Task: estimate the r2SCAN meta-GGA result for Mg2TiO4 [C2/m] (on the lattice of Mg2HfO4).
Answer: calculated Eg 2.95 eV

Q: What does HSE06 hybrid DFT give for monoclinic HgCPN [P2_1/m]?
A: The conduction-band effective mass is 0.81 m₀.

Q: What does DFT-LDA give for MoGaSb [I4mm] (on the lattice of MoAlSb)?
A: The electronic density of states near the Fermi level (within about 0.2 eV) is 0.202 states/eV per atom and the average electron speed at the Fermi level is 3.429 10⁵ m/s.

Q: What does r²SCAN-L give for Pb2ZrHfO6 [R3m]?
A: The conduction-band effective mass is 0.37 m₀.

Q: What does BLYP give for tetragonal germanium carbide [P4_2/mnm]?
A: The average high-frequency dielectric constant is 8.059, the n_avg (long-wavelength limit, mean over directions) is 2.839 and the birefringence (ne − no) is -0.085.

Q: What does BLYP give for cubic LuSrBaAsO6 [F-43m]?
A: The G_Hill is 76.36 GPa, the isotropic Young's modulus in the Voigt–Reuss–Hill (VRH) scheme is 192.0 GPa, the ω_max(Γ) of the simulation cell is 693.0 cm-1, the polycrystalline Poisson's ratio ν (Hill average) is 0.257, the polycrystalline longitudinal sound velocity is 5.855 km/s and the polycrystalline transverse sound velocity is 3.348 km/s.

Task: estimate the optB86b-vdW result for Cu2PdZn4 [I4/mmm].
Answer: electronic density of states near the Fermi level (within about 0.2 eV) 0.255 states/eV per atom

Q: What does PET-MAD-S 1.6 (machine-learned potential) give for BeZn3Se2STe [Cm]?
A: The bulk modulus K is 62 GPa.

Task: estimate the DFT (PBEsol) result for rhombohedral Ga2Zn2Ba2Sr [R-3m] (remark: without LO-TO splitting).
Answer: highest Γ-point phonon frequency 169 cm-1

Task: estimate the GW (G0W0 from r²SCAN) result for LiInO2 [I41/amd].
Answer: calculated Eg (direct) 4.178 eV

Q: What does r2SCAN meta-GGA give for tetragonal MgLiRbS2 [I-4m2]?
A: The calculated Eg (direct) is 4.070 eV.

Q: What does vdW-DF2 give for monoclinic In2TeS4 [C2/m]?
A: The lowest optical phonon frequency at Γ (imaginary shown as negative) is -72.04 cm-1.

Q: What does DFT (PBEsol) give for orthorhombic YSrBa2 [Pmmm]?
A: The calculated Eg is 0.00 eV.

Task: estimate the AM05 result for NiAs-type magnesium selenide [P6_3/mmc] (-0.75% (0001) biaxial strain).
Answer: strain energy per atom 1.041 meV atom⁻¹ and average of the two in-plane principal stresses (tension taken as positive) -1.089 GPa

Experimentally, NaO3 (Imm2) has a volume of 13.33 Å³/atom (diffraction).
Q: What does AM05 give for NaO3 [P21]?
A: The mean atomic volume is 14.1 Å3/atom.

Task: estimate the DFT (PBEsol) result for hexagonal CrGeN2 [P6_3/mmc].
Answer: ΔEf -0.15 eV per atom

Q: What does MACE-MPA-0 (machine-learned potential) give for orthorhombic SnSrLi2Te2Se2 [Fmm2]?
A: The polycrystalline transverse sound velocity is 1.617 km/s and the elastic Debye temperature θD is 174.9 K.

Task: estimate the r²SCAN+D3(BJ) result for CdI2-type platinum dioxide.
Answer: mean atomic volume 11.5 Å3/atom

Task: estimate the HSEsol result for Cu2HgSnSTe3 [Cm] (at 3 GPa) (remark: doubtful).
Answer: calculated Eg (direct) 0.568 eV

Task: estimate the r²SCAN-L result for cubic CuPd2As [Fm-3m].
Answer: electronic density of states near the Fermi level (within about 0.2 eV) 0.417 states/eV per atom and average electron speed at the Fermi level 6.418 10⁵ m/s

Q: What does r²SCAN+rVV10 give for Ga2GeSb2Te7 [P-3m1]?
A: The mean atomic volume is 29.3 Å3/atom.

Task: estimate the DFT-LDA result for trigonal SnTiZrSe6 [P3m1].
Answer: mean atomic volume 22.9 Å3/atom

Task: estimate the HSE06 hybrid DFT result for AgZn2InSe4 [I-42m] (-3% biaxial strain in the (001) plane).
Answer: lowest optical phonon frequency at Γ (imaginary shown as negative) 46.17 cm-1

Q: What does HSE06 hybrid DFT give for tetragonal InCuAg [I4mm]?
A: The mean atomic volume is 17.2 Å3/atom.